Computed values

We ran PBEsol on PtCuGaAs (P3m1) and found that its formation energy is -0.27 eV/atom.
When the (100) surface of rutile-type SiO2 (film thickness 18.9 Å) is calculated with HSEsol, the calculated E_g is 6.47 eV. Experimentally, bulk SiO2 (P42/mnm) has an optical gap of 8.75 eV (single crystal, 290 K, optical absorption threshold).
When a two-dimensional structure of InAlS3 (Cm) (thickness of 3 layers) is calculated with HSE06, the calculated E_g is 1.88 eV.
We ran PBEsol on the (11-20) surface of GaAlN2 (P3m1) (film thickness 7.9 Å) and found that its E_vac − E_VBM is 5.76 eV.
We ran PBEsol on Ba4TiNbSn2O12 (I4/mmm) and found that its formation energy is -2.71 eV/atom.
We ran PBE on La2ScS3 (Immm) and found that its formation energy is -2.02 eV/atom.
When the (11-20) surface of TlBiSe2 (R-3m) (film thickness 6.5 Å) is calculated with PBEsol, the calculated E_g is 0.00 eV.
When a neutral zinc-on-sulfur antisite (site 4 of 6) in CdZn3S3Se (Cm) (32-site supercell, all Δμ = 0 relative to the elemental phases) is calculated with r2SCAN (remark: doubtful: it includes the strain energy of another functional's geometry), the formation enthalpy is 4.70 eV.
When the (010) surface of baddeleyite-type TiO2 (P21/c) (film thickness 9.7 Å) is calculated with PBEsol, the mean nearest-neighbour distance is 1.878 Å, the extent of the slab's atomic coordinates along the surface normal is 8.667 Å and the minimum interatomic distance is 1.768 Å.
We ran LDA on the (001) surface of SnGe (Pmma) (6.2 Å film, hydrogen-capped) and found that its E_vac − E_VBM is 4.99 eV.
When an arsenic-on-germanium substitution in Ti2Ta2Si3Ge (Pm) (site fraction 1/4) is calculated with r2SCAN, the substitutional energy is -0.18 eV.
When a two-dimensional structure of ZrTiSe4 (P2/m) (1-layer) is calculated with LDA (remark: doubtful), the workfunction is 5.53 eV.
When a neutral sulfur-on-molybdenum antisite in ZrMoS4 (P-6m2) (54-site supercell) is calculated with GFN1-xTB (tight binding), the average DOS within approximately ±0.4 eV of the Fermi level is 0.282 states/eV per atom.
We ran PBE on the (100) surface of Ni2GeSi (Pmn21) (film thickness 8.5 Å) and found that its mean nearest-neighbour distance is 2.298 Å, its extent of the slab's atomic coordinates along the surface normal is 6.918 Å and its minimum interatomic distance is 2.245 Å.
We ran PBEsol on HfN (P-6m2) and found that its volume per atom is 11.7 Å^3/atom. In experiments on HfN (Fm-3m), the volume is 11.53 Å³/atom (diffraction).
When Ge substituting for Sn (site 1 of 2) in Ag5CuSn2 (Pmm2) (25% Ge) is calculated with PW91 (remark: doubtful), the average DOS within approximately ±0.4 eV of the Fermi level is 0.250 states/eV per atom.
We ran r2SCAN on PtPd2Ni (R3m) (remark: doubtful) and found that its average DOS within approximately ±0.4 eV of the Fermi level is 1.144 states/eV per atom.
When the (110) surface of LuTiN2 (P4/mmm) (film thickness 4.5 Å) is calculated with PBEsol, the E_surf is 1.26 J m-2.
When CdI2-type FeI2 is calculated with rev-vdW-DF2, the average DOS within approximately ±0.2 eV of the Fermi level is 1.106 states/eV per atom, the Fermi-surface average of v_F is 1.000 10⁵ m/s, the spin polarization P close to the Fermi level is -96.84 % and the highest spin magnetic moment among all atomic sites is 3.360 μB. Experiment gives it an ordered moment of 3.7 μB (CdI2 type, for Fe).
When the (010) surface of orthorhombic ZnGeN2 (film thickness 9.7 Å) is calculated with PBEsol, the calculated E_g is 1.52 eV. In the lab, bulk ZnGeN2 (orthorhombic, Pna21) shows a band gap of 3.3 eV (direct).
When Cd2MgZnTe4 (I-4) is calculated with PET-MAD-S 1.6+D3(BJ) (machine-learned potential), the volume per atom is 32.4 Å^3/atom.
When the (001) surface of Na5Cl3Br2 (C2/m) (film thickness 12.8 Å) is calculated with HSE06@PBE, the calculated direct band gap is 5.676 eV.
When Ge3Sn3N8 (P-6) is calculated with PBE, the bulk modulus B_0 is 101 GPa.
We ran PBEsol on the (010) surface of Pb4SSeTe2 (C2/m) (film thickness 8.8 Å) and found that its E_vac − E_VBM is 4.73 eV.
When the (110) surface of NaCl-type InSe (film thickness 8.4 Å) is calculated with LDA, the workfunction is 4.59 eV. In experiments on InSe (R3m), the work function is 4.5 eV ((001) face, XPS secondary-electron cutoff).
When a sheet of PbICl is calculated with HSEsol (remark: doubtful: it includes the strain energy of another functional's geometry), the mixing enthalpy ΔH_mix with respect to PbI2 and PbCl2 in the same 2D structure is 4.661 meV atom⁻¹.
We ran optB88-vdW on FeCoNi (P3m1) and found that its average DOS within approximately ±0.4 eV of the Fermi level is 1.304 states/eV per atom, its spin polarization P close to the Fermi level is -40.72 % and its highest spin magnetic moment among all atomic sites is 2.270 μB.
We ran HSE06@PBE on the (11-20) surface of Cd2SeTe (P3m1) (6.7 Å film) and found that its E_vac − E_VBM is 6.08 eV.
We ran PBE on KF (Fm-3m) and found that its a-axis lattice constant is 5.421 Å, its density ρ is 2.422 g/cm^3, its mean nearest-neighbour distance is 2.711 Å and its minimum interatomic distance is 2.711 Å. As measured, it has a = 5.33 Å (sodium chloride structure, 298 K) and a density of 2.53 g/cm³ (halite type, X-ray density).
We ran r2SCAN on a neutral Te vacancy (next to 2 Mg and 2 Zn) in MgCdZn2Te4 (P-4m2) (32-atom cell, from the pure elements) (remark: doubtful: it includes the strain energy of another functional's geometry) and found that its formation enthalpy is 3.70 eV.
We ran PBE+D3(BJ) on As substituting for S (site 2 of 5) in ZrSn2S5Se (P3m1) (2.86% As) and found that its net magnetic moment of the simulation cell (spin only) is 1 μB and its highest spin magnetic moment among all atomic sites is 0.246 μB.
We ran PET-OMAD-S (machine-learned potential) on a lead-on-aluminum substitution (site 1 of 4) in Al4BAs4Sb (P1) (site fraction 1/12) and found that its substitutional energy is 1.50 eV.